Calculated properties

At the DFT (PBEsol) level, TiO2-II (Pbcn) shows a static dielectric constant of 65.9. As measured, TiO2 (rutile, P42/mnm) has a static permittivity of 100 (ceramic).
At the DFT (PBEsol) level, spinel MgGa₂O₄ (external pressure of 6 GPa) shows a static dielectric constant of 9.5. In the lab, MgGa2O4 (spinel, Fd-3m) at ambient pressure shows a static permittivity of 11.7.
According to DFT (PBE), HfNiSi (F-43m) (-1.5% biaxial strain in the (001) plane) (remark: doubtful) has a static dielectric constant of 24.1.
At the DFT (PBEsol) level, cubic Na₃SbS₄ (+6.75% shear deformation between [001] and [110]) shows a static dielectric constant of 12.7.
At the DFT (PBEsol) level, LiH (Fm-3m) shows a static dielectric constant of 14.0. Experiment gives LiH (Fm-3m) a static permittivity of 12.9 (298 K, 7Li isotope).
At the DFT (PBEsol) level, GaAl7P8 (Pm) (+2% uniaxial strain along [010]) shows a static dielectric constant of 11.0.
According to DFT (PBE), YSc2InN4 (P2/m) (+1% uniaxial strain along [001]) (remark: doubtful) has a static dielectric constant of 60.4.
According to r2SCAN meta-GGA, half-Heusler TiCoSb (ε_[110] = -1.2%, uniaxial) has a static dielectric constant of 29.2.
At the DFT (PBEsol) level, ordered Mg₀.₅Zn₀.₅O (Pmmn) (+2% equibiaxial strain in (010), other strain components zero) shows a static dielectric constant of 20.4.
At the DFT (PBE) level, ordered Cs₀.₅Na₀.₅Cl (R3̄m) (+3% equibiaxial strain in (0001), other strain components zero) shows a static dielectric constant of 10.1.
At the DFT (PBE) level, ordered CuIn₀.₅Ga₀.₅O₂ (P3̄m1) (remark: doubtful) shows a static dielectric constant of 10.4.
At the DFT (PBE) level, ferruccite (NaBF4) (Cmcm) shows a static dielectric constant of 4.7.
According to DFT (PBE), ordered AlP₀.₅As₀.₅ (Pm) (ε_[010] = -0.8%, uniaxial) has a static dielectric constant of 10.9.
At the DFT (PBEsol) level, ZrSiC2 (R3m) (+1.5% uniaxial strain along [0001]) (remark: doubtful) shows a static dielectric constant of 21.3.
At the r2SCAN meta-GGA level, cubic CaF₂ shows a static dielectric constant of 7.3. In the lab, it shows a static permittivity of 6.7 (fluorite, 293 K).
At the DFT (PBE) level, wurtzite ZnO (P63mc) (+0.5% uniaxial strain along [0001]) (remark: doubtful) shows a static dielectric constant of 11.2. As measured, unstrained ZnO (P63mc) has a static permittivity of 8.33.
According to DFT-LDA, α-Li₃N has a static dielectric constant of 10.8. As measured, Li3N (P6/mmm) has a static permittivity of 6 (along c, infrared reflectivity).
According to r2SCAN meta-GGA, B1 LiCl (under biaxial strain of -2% in the (001) plane) has a static dielectric constant of 12.4. When unstrained LiCl (Fm-3m) is measured, the static permittivity is 11.95 (tabulated).
According to DFT (PBEsol), ordered Ti₀.₅Hf₀.₅O₂ (Pnc2) has a static dielectric constant of 32.9. As measured, Ti0.5Hf0.5O2 (phase not stated) has a static permittivity of 34.6 (ceramic, furnace-cooled (low) form).
According to DFT (PBE), Sr₂CaO₃ (P3̄m1) (under biaxial strain of -2.4% in the (0001) plane) has a static dielectric constant of 17.4.
According to DFT (PBEsol), Au3AsS3 (R3c) has a static dielectric constant of 13.6.
At the DFT (PBEsol) level, beta-Si3N4 (P63/m) (+1.6% biaxial strain in the (11-20) plane, other dimensions held) shows a static dielectric constant of 8.4. As measured, unstrained Si3N4 (P63/m) has a static permittivity of 7.9 (ceramic, hot-pressed, at 10 GHz).
At the DFT (PBEsol) level, rutile ZnF₂ shows a static dielectric constant of 7.9.
According to DFT (PBEsol), defect chalcopyrite CdIn2Te4 (I-4) (-0.8% uniaxial strain along [001]) (remark: doubtful) has a static dielectric constant of 13.4.
At the DFT (PBEsol) level, ordered Sc₀.₅In₀.₅N (R3̄m) (external pressure of 4 GPa) shows a static dielectric constant of 38.5.
At the r2SCAN+D3(BJ) level, Sc₂InN₃ (P3̄m1) shows a static dielectric constant of 39.3.
At the DFT (PBEsol) level, scheelite-type ZrSiO₄ (under biaxial strain of -2% in the (100) plane) shows a static dielectric constant of 15.6. Experiment gives unstrained ZrSiO4 (zircon, I41/amd) a static permittivity of 12 (293 K).
According to DFT (PBE), HfO2 (P42/nmc) has a static dielectric constant of 136.7. Experimentally, HfO2 (phase not stated) has a static permittivity of 25 (gate dielectric).
According to DFT (PBEsol), GaAl₂As₃ (P3m1) (ε_[11̄00] = +1.6%, uniaxial) (remark: doubtful) has a static dielectric constant of 13.2.
At the DFT (PBE) level, ordered Cs₁.₅Rb₀.₅PtCl₆ (P4̄m2) (+6.75% shear deformation between [001] and [100]) shows a static dielectric constant of 6.7.
According to DFT (PBEsol), alpha-BeSO₄ (-3% axial strain along [110] at fixed cross-section) has a static dielectric constant of 4.4.
At the DFT (PBE) level, PbFCl-type LaOI shows a static dielectric constant of 12.0.